First-principles data

Y5Ga3N8 (space group C222) by TASK => calculated band gap 2.02 eV
Sc2AlInS6 (space group Cm) by HSE06+D3(BJ) (remark: doubtful: the cells may differ in a second way, such as a distortion that only some of them made, so their differences needn't come from the stated change) => calculated band gap 2.07 eV
Ca2NCl (space group R-3m) by LDA => calculated band gap 2.26 eV
InCuTiCl6 (space group P312), under biaxial strain of +1.5% in the (0001) plane by HSE06 => calculated band gap 1.45 eV
Fe5Tl (space group P4/mmm) by r²SCAN => calculated band gap 0.00 eV
Lu2Si2Se7 (space group C2/m) by HSE06 => calculated band gap 1.35 eV
MnCr2PbSe6 (space group R3) by TM => calculated band gap 0.00 eV
Mg3Hg2ZnTe6 (space group Cm) by HSE06 => calculated band gap 1.65 eV
W2Mo2S2Te5Se (space group Cm), under biaxial strain of +3% in the (001) plane by r2SCAN0 => calculated band gap 1.63 eV
MnPd5Sb (space group P4/mmm) by HSE06 => calculated band gap 0.00 eV
Mn2CoInN (space group P4/mmm), under biaxial strain of -1% in the (001) plane by r²SCAN => calculated band gap 0.00 eV
HfMo2Se4Te2 (space group Cm) by optB88-vdW => calculated band gap 0.00 eV
Ba2AcLaO4I2 (space group Pm), Amm2 configuration, 71% heteroatomic pairs by r²SCAN => calculated band gap 3.64 eV
FeZn6 (space group Fm-3m) by EV93 => calculated band gap 0.00 eV
BaCa2Cu2Ga2 (space group R-3m) by vdW-DF (remark: doubtful: it relaxed to a cell whose proportions differ from the given one's by over 8%) => calculated band gap 0.00 eV
SrPb5Te6 (space group C2/m), under biaxial strain of -3% in the (001) plane by revPBE0 => calculated band gap 1.97 eV
Pd8InSn2 (space group C2/m), on the lattice of Au8InSn2 by HSE03 => calculated band gap 0.00 eV
MgHg3S4 (space group R3m), under biaxial strain of +3% in the (11-20) plane by HSE06 => calculated band gap 0.76 eV
Cd4LaZn (space group Pmma) by PBEsol => calculated band gap 0.00 eV
K3Na2AuO2Te (space group P-4m2), +2% biaxial strain parallel to (001), zero out-of-plane strain by RS-DDH+SOC => calculated band gap 3.50 eV
MnRhCoSi (space group F-43m) by HSE06 => calculated band gap 0.00 eV
TiMo3 (space group Fm-3m), under biaxial strain of +1% in the (111) plane by PBEsol => calculated band gap 0.00 eV
Cd6S2Se3Te (space group Cm) by evGW@r2SCAN => calculated band gap 1.39 eV
PbZn3SSe3 (space group Pmm2), +1.5% uniaxial strain along [010], other dimensions held by PBEsol => calculated band gap 0.61 eV
Sb3GaS4Te2 (space group Cm), in the unit cell of In3GaS4Te2 by r²SCAN => calculated band gap 0.00 eV
C7H6BrN3O4S2 (space group P1) by DSH => calculated band gap 6.06 eV
GeSe2 (space group P4_12_12), applied [100]–[001] shear of +4.5% by HSE06 => calculated band gap 1.96 eV; vs measured: unstrained GeSe2 (P21/c): band gap = 2.74 eV (at an unstated temperature)
C38H52N2Te2 (space group P-1) by vdW-DF-cx => calculated band gap 1.63 eV
Nb2PdSe4 (space group C2/m) by PBEsol => calculated band gap 0.00 eV
LaC2 (space group C2/m), in the unit cell of YC2 by HSE06 => calculated band gap 0.00 eV; vs measured: unstrained LaC2 (I4/mmm): band gap = 0 eV (a metal, no gap)
Ti4Rh4Sb3As (space group P-43m) by M06-SX => calculated band gap 1.66 eV
Ga2TeS (space group R3m) by HSE06+D3 => calculated band gap 1.44 eV